Calculated properties

When TaN (tantalum nitride) (P63/mmc) is calculated with optB88-vdW (remark: without LO-TO splitting), the highest Γ-point phonon frequency is 513 cm-1. Experiment gives unstrained MgSiN2 (wurtzite-derived orthorhombic, Pna21) a highest zone-centre phonon of 1026 cm⁻¹ (powder, Raman). When chalcopyrite magnesium silicon nitride (biaxially strained by -3.6% in the (001) plane, cell otherwise fixed) is calculated with r2SCAN (remark: without LO-TO splitting), the highest Γ-point phonon frequency is 951 cm-1. We ran MACE-MPA-0 (machine-learned potential) on Fe3Ni3Se8 (C2/m) (remark: without LO-TO splitting) and found that its highest Γ-point phonon frequency is 190 cm-1. We ran PBEsol on RbNaPtI6 (F-43m) (remark: without LO-TO splitting) and found that its highest Γ-point phonon frequency is 187 cm-1.